Computed values

Ga2TiO5 (C2/c), [010] axis strained uniaxially by +1.6% | PBE0 | calculated energy band gap: 4.65 eV
GaAlO3 (R3c), -1.2% biaxial strain in the (0001) plane | DFT (PBEsol) | lattice strain perpendicular to the (0001) planes: 0.765 %
SiO2 (P1), -2.4% biaxial strain in the (001) plane | non-SCC DFTB (tight binding) | volume: 15.6 Å3/atom [measured: unstrained SiO2 (P1): volume 14.74 Å³/atom (diffraction)]
WMoSSe3 (P3m1), -1.6% uniaxial strain along [11-20] | GFN1-xTB (tight binding) | volume: 18.6 Å3/atom
CaAl2ZrO6 (R32) | DFT (PBE) | lowest Γ-point phonon frequency excluding acoustic modes (imaginary reported as negative): -198.6 cm⁻¹ | direction-averaged optical dielectric constant: 4.524 | zero-frequency electronic refractive index (directional average): 2.127 | Δn (n_e − n_o): -0.014
KLaTiO4 (P4/nmm), -2% biaxial strain in the (001) plane | DFT (PBEsol) | volume: 13.8 Å3/atom [measured: unstrained KLaTiO4 (P4/nmm): volume 14.20 Å³/atom (298 K, diffraction)]
Ca2LaNbO6 (Pmm2) | DFT (PBEsol) | lattice parameter along the a axis: 3.894 Å | unit-cell edge length b: 7.775 Å | length of lattice vector c: 5.621 Å | volumetric mass density: 3.982 g/cm3 | mean nearest-neighbour (NN) spacing: 2.046 Å
NbGe2 (I4/mmm), at a pressure of 9 GPa | WC | electronic DOS in a window of about ±0.2 eV centered on the Fermi energy: 0.289 states/eV per atom | Fermi velocity averaged over the Fermi surface: 7.259 10⁵ m/s
1T-SnSe2 (P-3m1), at 8 GPa | PBE+D3(BJ) | volume: 21.9 Å3/atom [measured: SnSe2 (P-3m1) at ambient pressure: volume 25.64 Å³/atom (diffraction)]
wurtzite-derived MgGeN2, (001)-plane biaxial strain: -0.75% | DFT (PBE) | effective mass of electrons: 0.24 m0
W2MoReS8 (P-6m2) | PBE+D3(BJ) | volume: 17.2 Å3/atom
Cs2AuSbBr6 (P4/mmm), constrained to the Cs2AuSbI6 lattice | DFT (PBEsol) | calculated energy band gap: 0.00 eV
Cr3Si (Fm-3m) | DFT (PBE) (remark: doubtful) | electronic DOS in a window of about ±0.2 eV centered on the Fermi energy: 0.724 states/eV per atom | Fermi velocity averaged over the Fermi surface: 2.549 10⁵ m/s | spin polarisation in the vicinity of the Fermi level: -32.34 % | highest spin moment of any atom: 1.275 μB
HfTiO4 (Pc), +1.5% uniaxial strain along [001] | LAK | calculated lowest direct bandgap: 3.934 eV
CrMoN2 (P-3m1), (10-10)-plane biaxial strain: -3% | SevenNet-l3i5 (machine-learned potential) | volume: 9.2 Å3/atom
InScO3 (R3c) | MACE-MPA-0+D3(BJ) (machine-learned potential) | lowest Γ-point phonon frequency excluding acoustic modes (imaginary reported as negative): 139.8 cm⁻¹
GaSe, ultrathin sheet, in-plane strain: +1.2%, biaxial | AM05 | ionization potential: 5.71 eV
Mo3Fe3AlGe (Pm) | DFT (PBE) | volumetric mass density: 8.259 g/cm3 | mean nearest-neighbour (NN) spacing: 2.594 Å | lattice parameter along the a axis: 5.364 Å | unit-cell edge length b: 4.408 Å | length of lattice vector c: 5.417 Å | angle β between the conventional lattice vectors a and c: 119.4 deg
RuNiAgAl2 (I4mm) | MACE-MPA-0 (machine-learned potential) | heat of formation: -0.22 eV per atom
LuAu2 (I4/mmm) | DFT (PBEsol) | volume: 19.3 Å3/atom
Li2TiO3 (C2/c), on the lattice of Li2ZrO3 | DFT (PBE) | effective mass of electrons: 1.27 m0
PbHfO3 (Pm-3m), on the lattice of PbTiO3 | DFT (PBE) | shear modulus (VRH average): 120.5 GPa | aggregate Young's modulus Y (VRH): 319.6 GPa | second-order elastic constant C11: 604.8 GPa | second-order elastic constant C12: 155.1 GPa | second-order elastic constant C44: 77.30 GPa
LiAlCr4S8 (F-43m) | MACE-MPA-0 (machine-learned potential) | heat of formation: -0.86 eV per atom
TaCu (P4/mmm) | PW91 (remark: doubtful: it includes the strain energy of another functional's geometry) | heat of formation: 0.12 eV per atom